Calculations on m = 4 monophosphate tungsten bronze W₂O₄(PO₄) with r²SCAN+U yield a mean atomic volume of 14 Å^3/atom. Measurements on it find a volume of 13.69 Å³/atom (diffraction).

Calculations on NaNdTiO4 (P4/nmm) with r2SCAN meta-GGA yield a mean atomic volume of 13 Å^3/atom.

With r2SCAN meta-GGA, we obtain for NaSm₃SiS₇ (P6₃) a mean atomic volume of 21 Å^3/atom.

Calculations on ScTiCoNi (F-43m) with r2SCAN meta-GGA yield a mean atomic volume of 15 Å^3/atom.

With r2SCAN meta-GGA, we obtain for NaPr₂RuO₆ (P2₁/c) a mean atomic volume of 13 Å^3/atom. When it is measured, the volume is 12.89 Å³/atom (diffraction).

Calculations on melilite-type Dy₂Be₂GeO₇ with r2SCAN meta-GGA yield a mean atomic volume of 11 Å^3/atom. Experimentally, Dy2Be2GeO7 (P-421m) has a volume of 11.06 Å³/atom (diffraction).

Calculations on perovskite LaTmO₃ with r2SCAN meta-GGA yield a mean atomic volume of 15 Å^3/atom.

With r2SCAN meta-GGA, we obtain for Ca2BN2H (Pnma) a mean atomic volume of 14 Å^3/atom. In experiments on it, the volume is 14.04 Å³/atom (diffraction).

With r2SCAN meta-GGA, we obtain for AgRhGeS4 (Imma) a mean atomic volume of 19 Å^3/atom.

With r2SCAN meta-GGA, we obtain for Al₂IrO₆ (P4₂/mnm) a mean atomic volume of 9 Å^3/atom.

Calculations on Ba₃Sc₂WO₉ (P-3m1) with r2SCAN meta-GGA yield a mean atomic volume of 14 Å^3/atom.

With r2SCAN meta-GGA, we obtain for Mg₂(PO₄)(OH) (magnesium hydroxyphosphate) (Pnma) a mean atomic volume of 10 Å^3/atom.

Calculations on GaSe2 (P1) with r²SCAN+rVV10 yield a mean atomic volume of 25 Å^3/atom.

Calculations on Ba₃Cr₂O₈ (barium chromate(V)) (C2) with r²SCAN+U yield a mean atomic volume of 16 Å^3/atom. In the lab, Ba3Cr2O8 (R-3m) shows a volume of 15.68 Å³/atom (296 K, diffraction).

With r2SCAN meta-GGA, we obtain for Pb₃ZrTi₂O₉ (Cm) a mean atomic volume of 13 Å^3/atom.

With r2SCAN meta-GGA, we obtain for Sr₂H₃I (P-3m1) a mean atomic volume of 20 Å^3/atom.

With r2SCAN meta-GGA, we obtain for Mg₃ZnO₄ (Pm-3m) a mean atomic volume of 9 Å^3/atom.

Calculations on La2MgMoO6 (P-1) with r²SCAN+U yield a mean atomic volume of 13 Å^3/atom.

Calculations on CaBiO(CO₃)F (Pcca) with r2SCAN meta-GGA yield a mean atomic volume of 12 Å^3/atom. As measured, it has a volume of 12.21 Å³/atom (diffraction).

Calculations on ZnCoSnO₄ (Imma) with r²SCAN+U yield a mean atomic volume of 12 Å^3/atom.

With r²SCAN+rVV10, we obtain for MgMnSe2 (P-4m2) a mean atomic volume of 25 Å^3/atom.

With r²SCAN+U, we obtain for GaCrO3 (C2/c) a mean atomic volume of 11 Å^3/atom.

Calculations on Cs₃In₂I₇ (I4/mmm) with r²SCAN+rVV10 yield a mean atomic volume of 47 Å^3/atom.

With r2SCAN meta-GGA, we obtain for delafossite LuAgO₂ a mean atomic volume of 16 Å^3/atom.